First-principles data

vdW-DF-cx predicts that wurtzite Si0.5Ge0.5 [P63mc, No. 186] (+3.6% biaxial strain in the (0001) plane) has a volume of 23.1 Å³ per atom. PBE+D3(BJ) predicts that InGa3Se2S2 [P3m1] (+2.4% biaxial strain in the (0001) plane) has a volume of 25.1 Å³ per atom. PET-OMAD-S (machine-learned potential) gives ordered GaP0.6As0.4 [R3m, No. 160] a volume of 21.1 Å³ per atom. PBE+U predicts that 2H delafossite CoAgO2 has a volume of 11.2 Å³ per atom. MACE-MPA-0 (machine-learned potential) gives LuYH6O6 [P-6, No. 174] a volume of 8.6 Å³ per atom. SevenNet-l3i5 (machine-learned potential) predicts that AlSc2YN4 [Cm, No. 8] (-1% biaxial strain in the (001) plane) has a volume of 11.7 Å³ per atom. GGA-PBE predicts that Bi2O3 [P-3m1, No. 164] has a volume of 15.8 Å³ per atom. As measured, Bi2O3 (P-421c) has a volume of 16.91 Å³/atom (diffraction). PET-OMat-S+D3(BJ) (machine-learned potential) gives YAl3N4 [P3m1] a volume of 12.1 Å³ per atom. r²SCAN gives Zr2Al4C5 [R-3m, No. 166] (+1.5% biaxial strain in the (0001) plane) a volume of 12.3 Å³ per atom. In the lab, unstrained Zr2Al4C5 (R3m) shows a volume of 11.86 Å³/atom (diffraction). GGA-PBE predicts that Ba2LiOsO6 [Fm-3m] (+1.5% biaxial strain in the (111) plane) has a volume of 14.1 Å³ per atom. Experiment gives unstrained Ba2LiOsO6 (Fm-3m) a volume of 13.31 Å³/atom (diffraction). GGA-PBEsol gives GaAlO3 [R3c, No. 161] a volume of 9.1 Å³ per atom. MACE-MPA-0 (machine-learned potential) gives zinc-blende AlAs [F-43m, No. 216] (at 4 GPa) a volume of 22.4 Å³ per atom. Experiment gives AlAs (F-43m) at ambient pressure a volume of 22.67 Å³/atom (diffraction). PET-OMat-S (machine-learned potential) gives Cr3P [I-42m, No. 121] a volume of 11.5 Å³ per atom. GGA-PBEsol gives Heusler InCo2Fe [Fm-3m, No. 225] (at 3 GPa) a volume of 12.5 Å³ per atom. In the lab, InCo2Fe (Fm-3m) at ambient pressure shows a volume of 11.67 Å³/atom (diffraction). PBE+U gives MnSeO3F [P21/c, No. 14] a volume of 13.5 Å³ per atom. rVV10 predicts that ordered MnS0.5Se0.5 [P4mm, No. 99] (+1% biaxial strain in the (001) plane) has a volume of 21.1 Å³ per atom. SevenNet-0 (machine-learned potential) predicts that RuCu9Al2 [P-3m1] (at 5 GPa) has a volume of 12.1 Å³ per atom. GGA-PBEsol gives PbGe [F-43m] a volume of 31.6 Å³ per atom. GGA-PBE gives simple cubic Sn a volume of 29.3 Å³ per atom. As measured, Sn (I41/amd) has a volume of 27.05 Å³/atom (diffraction). WC gives ordered Cd0.25Zn0.75O [P1, No. 1] a volume of 12.8 Å³ per atom. GGA-PBE predicts that Al2Ni [Immm, No. 71] has a volume of 13.5 Å³ per atom. SevenNet-l3i5 (machine-learned potential) gives rutile-type CoF2 a volume of 12.2 Å³ per atom. In experiments on it, the volume is 11.69 Å³/atom (diffraction). GGA-PBE gives AlLiCs2I6 [P4/mmm, No. 123] a volume of 41.8 Å³ per atom. PET-OMat-S (machine-learned potential) predicts that TiVGe2 [Pmm2] has a volume of 15.4 Å³ per atom. AM05 predicts that Zn2RbBO3Br2 [R32, No. 155] has a volume of 23.6 Å³ per atom. PET-OMAD-S (machine-learned potential) gives BScN2 [P-4m2, No. 115] a volume of 9.6 Å³ per atom. GGA-PBE predicts that Al4InP3As2 [R3m, No. 160] has a volume of 23.0 Å³ per atom. optB88-vdW predicts that PtSeTe [P3m1, No. 156] has a volume of 24.1 Å³ per atom. GGA-PBE gives FeSb [P63/mmc, No. 194] (spins ferromagnetic) a volume of 17.5 Å³ per atom. GGA-PBEsol gives ordered Ta0.25Nb0.75P [Cc, No. 9] (Cc order with 50% unlike pairs) a volume of 15.5 Å³ per atom. r²SCAN predicts that SnSi3CGe3 [Cm, No. 8] has a volume of 19.4 Å³ per atom. GGA-PBEsol gives westerveldite (FeAs) (-1.6% biaxial strain in the (001) plane) a volume of 12.7 Å³ per atom. In the lab, unstrained FeAs (Pnma) shows a volume of 13.81 Å³/atom (diffraction).